Simulation summary

When YMgRhIn3 (space group Pmma) is calculated with DFT-r2SCAN, the ρλ figure of merit along the worst transport axis is 24.5 ×10⁻¹⁶ Ω m².

We ran DFT-r2SCAN on Ca8Fe3N8 (space group C2/m) and found that its elastic constant C11 is 120 GPa, its elastic constant C12 is 46.3 GPa, its elastic constant C13 is 50.4 GPa, its elastic constant C22 is 184 GPa, its elastic constant C23 is 52.0 GPa and its elastic constant C33 is 159 GPa.

We ran r²SCAN+U on Ba2GdMoO6 (space group C2/m) and found that its band-gap shift per unit pressure is -10.7 meV/GPa, its theoretical V(dE_g/dV) is 1.48 eV, its theoretical slope of the minimum direct gap vs. ln(V/V0) is 0.78 eV, its d(log moment)/d(log volume) is 0.07 and its bulk modulus of elasticity is 139 GPa.

When hexagonal Pd3Pt (space group P-6m2) is calculated with DFT-r2SCAN, the magnitude of ms(Pd) with SOC is 0.35 μB, the magnitude of ms(Pt) with SOC is 0.27 μB and the net spin moment μS from a spin-orbit calculation is 1.27 μB per formula unit.

We ran r²SCAN+rVV10 on orthorhombic BaGdCuTe3 (space group Cmcm) and found that its bulk modulus divided by modulus of rigidity is 2.05, its longitudinal elastic wave velocity (vl) is 3.22 km s⁻¹, its transverse speed of sound is 1.75 km s⁻¹, its average sound velocity is 1.95 km s⁻¹, its Debye temperature is 185 K and its lower limit of lattice thermal conductivity is 0.38 W/mK. When it is measured, the Debye temperature is 183 K (calorimetric, T³ term of the low-temperature heat capacity).

When orthorhombic ZrIrIn (space group Pnma) is calculated with DFT-r2SCAN, the bare plasma frequency ωpl is 2.85 eV, the √⟨v_F²⟩ is 3.58 ×10⁵ m/s, the figure of merit ρ0λ is 22.9 ×10⁻¹⁶ Ω m², the lowest Drude plasma frequency is 2.69 eV, the highest plasma frequency ωp in any direction is 3.10 eV and the figure of merit ρλ along the optimal transport axis is 21.0 ×10⁻¹⁶ Ω m².

We ran r²SCAN+U on monoclinic NaFe2O3 (space group P21/m) and found that its valence band effective density of states Nv at 300 K is 3e+20 per cm³, its spacing between the uppermost valence band and the next one of like spin is 0.25 eV and its magnitude of the VBM offset between spin channels is 0.98 eV.

We ran r²SCAN+rVV10 on monoclinic MgCd2Te3 (space group Cc) and found that its shear modulus of elasticity is 13.3 GPa, its Young's modulus (Y) is 36.1 GPa, its Poisson's ratio σ is 0.35, its ρ is 5.12 g cm⁻³, its bulk modulus of elasticity is 41.1 GPa and its elastic anisotropy index Aᵁ is 1.0.